- ordered Si₀.₅Sn₀.₅ (Imm2): PET-MAD-S 1.6 (machine-learned potential) formation energy from the elements 0.16 eV atom⁻¹
- ordered Cd₀.₅Zn₀.₅S (P3m1), uniaxial strain ε = -1.2% along [0001]: HSE06@PBE calculated minimum direct band gap 2.500 eV
- ordered Cd₀.₂₅Zn₀.₇₅Te (P3m1): WC cell volume per atom 29.3 Å³/atom
- LiMoS₂ (R-3m): DFT-r2SCAN cell volume per atom 15.4 Å³/atom; vs experiment: LiMoS2 (P-1): volume 15.02 Å³/atom (diffraction)
- Ti₄CoNi₃Si₄ (Pm), -2% biaxial strain parallel to (001): DFT (LDA) cell volume per atom 12.1 Å³/atom
- natroxalate (NaCO₂): DFT-PBEsol CBM effective mass 3.02 m0
- Sc5AlN6 (P4/mmm): DFT-PBEsol formation energy from the elements -1.91 eV atom⁻¹
- Zn₂PI (P3m1): DFT-PBEsol (remark: without LO-TO splitting) maximum zone-center phonon frequency (no LO-TO splitting) 352 cm⁻¹
- PdHg₂Zn (Pmm2): DFT-PBEsol a-axis length 3.086 Å, lattice constant b 4.493 Å, c lattice constant 5.045 Å, density ρ 13.60 g/cc, mean nearest-neighbour (NN) spacing 2.771 Å, shortest Hg–neighbor distance in the first coordination shell 2.823 Å
- TaTiC₂ (P4/mmm): PET-OMat-S (machine-learned potential) formation energy from the elements -0.82 eV atom⁻¹
- ordered Cd₀.₇₅Zn₀.₂₅S₀.₇₅Se₀.₂₅ (Pm), uniaxial strain ε = +2.25% along [010]: DFT-HSE06 calculated VBM–CBM gap 2.21 eV
- 3C-silicon carbide (F-43m): PBEsol+D3 CBM effective mass 0.29 m0; vs experiment: electron mass 0.31 m_e (zincblende)
- antifluorite sodium sulfide (Fm-3m): DFT-PBE (remark: without LO-TO splitting) maximum zone-center phonon frequency (no LO-TO splitting) 198 cm⁻¹
- NaAuC₂N₂ (R-3): MACE-MPA-0 (machine-learned potential) K_0 26 GPa
- RbF (Pm-3m): SevenNet-0 (machine-learned potential) K_0 22 GPa; vs experiment: RbF (rocksalt, Fm-3m): bulk modulus 27 GPa (adiabatic)
- zinc silicon nitride (P3m1): DFT-PBEsol a-axis length 3.044 Å, c lattice constant 5.210 Å, density ρ 4.825 g/cc, mean nearest-neighbour (NN) spacing 1.781 Å
- PbFCl-type BaFCl: DFT-PBE lowest Γ-point phonon frequency excluding acoustic modes (imaginary reported as negative) 76.92 cm⁻¹
- BeSnCTe (R3m): rev-vdW-DF2 calculated VBM–CBM gap 0.00 eV
- ordered InP₀.₅As₀.₅ (P-4m2): DFT-PBEsol density ρ 5.202 g/cc, mean nearest-neighbour (NN) spacing 2.577 Å, a-axis length 4.232 Å, c lattice constant 5.981 Å, minimum In–neighbor distance d_min 2.562 Å
- B2AlP2As (P3m1): PBE+D3 cell volume per atom 15.1 Å³/atom
- Lu₃InGaN₅ (R3m): r2SCAN+rVV10 directionally averaged hole effective mass (harmonic mean) 0.657 m0
- Ru₂NiSi₆ (Immm), at the lattice parameters of Co₂NiSi₆: DFT-PBEsol mean nearest-neighbour (NN) spacing 2.255 Å, mean distance d_avg of the 8 nearest atoms from the Ru site 2.346 Å
- ordered Ba₀.₅Sr₀.₅TiO₃ (R3m), biaxially strained by +1.5% in the (0001) plane, cell otherwise fixed: rigid-ion Morse (force field) (remark: doubtful) ΔE vs. the undeformed cell 6.984 meV atom⁻¹, mean in-plane stress (negative in compression) 5.769 GPa
- La₂BiAlO₆ (P-6m2): DFT-r2SCAN cell volume per atom 15.8 Å³/atom